Calculated properties

Compound	Space group	System	Method	Mean atomic volume [Å³ per atom]	measured
CrRhAs	P-62m, #189	parallel magnetic moments	r²SCAN	15	CrRhAs (P-62m): volume 14.58 Å³/atom (diffraction)
IrCo	I41/amd	-	GGA-PBEsol	12	-
Ga2Ge2Te7	C2/m, #12	-	r²SCAN	38	-
TaFeAs	P-62m	-	GGA-PBEsol	14	-
Ca2In	Pnma, #62	(001) plane strained biaxially by -1%	optB88-vdW	31	unstrained Ca2In (Pnma): volume 32.53 Å³/atom (diffraction)
MoSiC2	P-4m2, #115	under 5 GPa	AM05	11	-
Zr2Ir3CuSi4	P-4m2	-	r²SCAN	16	-
IrCuC4	Cmmm, #65	-	r2SCAN+rVV10	11	-